According to HSE06, Ba3Zr2S7 (Pnma) has a calculated band gap of 1.58 eV. In the lab, Ba3Zr2S7 (P42/mnm) shows a band gap of 1.28 eV (single crystal, 295 K, photoluminescence peak).
According to r²SCAN, Rb2Cu2HfTe4 (P42/mcm, tetragonal) has a density of 5.67 g/cm³, an energy above competing phases of -12 meV/atom and a cohesive energy of 3.61 eV/atom.
According to the study of a defect (r2SCAN+rVV10, against HSE06's band edges, with one trapped carrier's self-interaction removed), tin replacing antimony (SnSb) in MgSb2S4 (C2/m, monoclinic) has a dopant's formation energy in mid-gap of 0.46 eV.
At the r²SCAN level, the (110) surface of YHfN2 (P4/mmm) shows a surface energy of 1.21 J/m².
According to r2SCAN+rVV10, Rh4CuIn5 (P4/m) has a bulk modulus of 159 GPa.
According to r²SCAN, Ca2C3H3IBr3 (P-3) has a net magnetic moment of 0.00 μB per atom.
According to r²SCAN, the (110) facet of Ba2LuBO2N2 (P4/mmm, tetragonal) has a surface energy of 0.87 J/m².
According to r²SCAN, the (221) facet of L12 Cu3Al has a work function of 4.64 eV.
According to r²SCAN, ZrTiNb2N5 (Cm, monoclinic) (remark: 49% if the elements aren't told apart) has a share of the equilibrium shape on its main form of face of 36 %.
At the r²SCAN level, BaGeAs2 (I-42d, tetragonal) shows a density of 5.24 g/cm³, an energy above competing phases of 42 meV/atom and a cohesive energy of 3.63 eV/atom.
At the HSE06 level, Li2SiTe3 (Cmc21, orthorhombic) shows a calculated band gap of 2.03 eV.
According to r²SCAN, the (110) surface of W (Im-3m) has an adsorption energy of O by r2SCAN of -1.86 eV.
At the HSE06 level, orthorhombic silicon(IV) sulfide shows a calculated band gap of 3.84 eV.
At the r2SCAN+rVV10 level, CuAu2TaTe4 (Pma2, orthorhombic) shows a volume of 28.4 Å³ per atom.
According to HSE06, Sr2HfO4 (Pbca, orthorhombic) has a volume of 15.2 Å³ per atom.
According to r2SCAN+rVV10, La2ZrS5 (Pnma, orthorhombic) has a density of 5.02 g/cm³, an energy above competing phases of -71 meV/atom and a cohesive energy of 6.06 eV/atom. Measurements on La2ZrS5 (Pnma) find a density of 5.065 g/cm³ (X-ray).
According to the study of a defect (r2SCAN, against HSE06's band edges), interstitial H in CdInPS (R3m) has a defect's formation energy in mid-gap, under the growth that favours it of 1.10 eV.
According to r2SCAN+U, ZnNi3O7 (R-3, rhombohedral) has a net magnetic moment of 0.00 μB per atom.
At the HSE06 level, Na17CaMg18RhBi17 (Pmm2, orthorhombic) shows a calculated band gap of 0.11 eV.
At the G0W0 with spin-orbit coupling level, Y2Sc2O4(OH)2Se (Cmmm, orthorhombic) shows a calculated band gap of 3.20 eV.
At the r²SCAN level, LuO(OH) (I4/m) (face: (1 2 1)) shows a surface energy of the lowest termination of (121) of 0.76 J/m².
According to r2SCAN+rVV10, tetragonal bismuth(III) oxybromide has a volume of 20.9 Å³ per atom. As measured, it has a volume of 20.64 Å³/atom (diffraction).
According to PBEsol, L12 TiCo3 (Pm-3m) has a density of 8.50 g/cm³, an energy above competing phases of -24 meV/atom and a states at Fermi level of 1.28 per eV per atom.
According to HSE06, tungstenite (tungsten(IV) sulfide) (P63/mmc, hexagonal) has a calculated band gap of 1.57 eV. In the lab, it shows a band gap of 1.35 eV (2H, single crystal, 300 K, indirect, optical absorption).
At the r²SCAN level, Pt2NiGa (Pmmn, orthorhombic) shows a density of 15.58 g/cm³, an energy above competing phases of 44 meV/atom, a cohesive energy of 5.14 eV/atom and a states at Fermi level of 0.62 per eV per atom.
At the HSE06+D3 level, Cs4Mg3As2S2 (Cccm) shows a calculated least direct gap of 2.83 eV, a calculated band gap with spin-orbit coupling of 2.68 eV, a density of 4.09 g/cm³ and an energy above competing phases of 24 meV/atom.
At the r²SCAN level, La4IrO7 (C2/m, monoclinic) shows a formation energy of -3.15 eV per atom.
At the r²SCAN level, SrCaAlSbO6 (Pc, monoclinic) shows an electronic permittivity by r2SCAN of 3.65.
According to r²SCAN, Li2Ni2Ga3 (C2/m) has a formation energy of -0.29 eV per atom.
According to r²SCAN, Zn(OH)Cl (Pbca, orthorhombic) has a bulk modulus of 44 GPa.
At the HSEsol level, Sr7HgSc16Se32 (P1, triclinic) shows a net magnetic moment of 0.00 μB per atom.
According to r²SCAN, CsBa4Nb5WO20 (Pmmm, orthorhombic) has a net magnetic moment of 0.00 μB per atom.